Simulation summary

1. ordered CdS0.75Te0.25 (R3m, #160): Stillinger-Weber (force field) (remark: without LO-TO splitting) highest phonon wavenumber at q = 0 (without LO–TO splitting) 368 cm-1
2. corundum-type In2S3, +0.5% biaxial strain in the (10-10) plane: PBEsol (remark: without LO-TO splitting) highest phonon wavenumber at q = 0 (without LO–TO splitting) 331 cm-1; vs measured: unstrained In2S3 (beta, I41/amd): highest zone-centre phonon 368 cm⁻¹ (300 K, Raman)
3. ZnCd2SeTe2 (I-4m2, #119), +2.4% shear strain between [001] and [100]: LDA (remark: without LO-TO splitting) highest phonon wavenumber at q = 0 (without LO–TO splitting) 191 cm-1
4. B3 MgSe, +2.4% shear strain between [001] and [110]: PET-MAD-S 1.6 (machine-learned potential) strain energy E_s 1.322 meV/atom, shearing stress (τ) 0.641 GPa
5. CuCrSe2 (R3m), at 10 GPa: PBEsol net spin moment 0.73 μ_B/atom
6. Ru2HfSc2 (P-3m1, #164): r2SCAN density of states within about 0.2 eV of the Fermi energy 0.628 states/eV per atom
7. TiSi3O8 (Pmmm, #47): PBEsol (remark: without LO-TO splitting) highest phonon wavenumber at q = 0 (without LO–TO splitting) 918 cm-1
8. MoWPt8 (P4/m): HSE06 volume 15.0 Å³ per atom